First-principles data

r²SCAN run on LaAu4GaAl8 in I4/mmm finished: calculated band gap with SOC = 0.00 eV
r²SCAN run on Ba2PdAu7 in P-4m2 finished: interband imaginary permittivity ε″ at 0.5 eV = 54, interband imaginary permittivity ε″ at 0.75 eV = 38, interband imaginary permittivity ε″ at 1 eV = 43, interband imaginary permittivity ε″ at 1.25 eV = 24, interband imaginary permittivity ε″ at 1.5 eV = 15, interband imaginary permittivity ε″ at 2 eV = 12
r²SCAN run on MgPd3B in Cc finished: reflectivity (450 nm) = 48 %, reflectivity (550 nm) = 49 %, reflectivity (633 nm) = 53 %, reflectivity (650 nm) = 54 %
HSE06 run on rocksalt BaO in Fm-3m finished: calculated energy gap = 3.27 eV [observed: band gap = 3.95 eV]
r²SCAN+rVV10 run on Sr5P3F in P63/mcm finished: dE_g/dP = -28.1 meV/GPa, calculated hydrostatic deformation potential of the gap (dE_g/dlnV) = 1.34 eV, calculated direct band gap deformation potential ∂E_g,dir/∂ln V = 1.34 eV, B = 47.9 GPa
r²SCAN run on Hf6Rh7Al16 in Fm-3m finished: mean Hf Bader volume = 16.0 Å3, mean Rh Bader volume = 31.8 Å3, mean Al Bader volume = 8.6 Å3
r²SCAN run on Gd2(CN2)NI in Cmmm finished: V/N = 17.5 A^3/atom
r²SCAN+rVV10 run on NbNi2Te3 in P21/m finished: niobium electric field gradient (V_zz) = -3.70 ×10²¹ V/m², electric field gradient asymmetry η at the niobium nucleus = 0.14, magnitude of the Nb quadrupole coupling constant = 28.6 MHz, Nb NQR frequency ν_NQR (highest line) = 4.76 MHz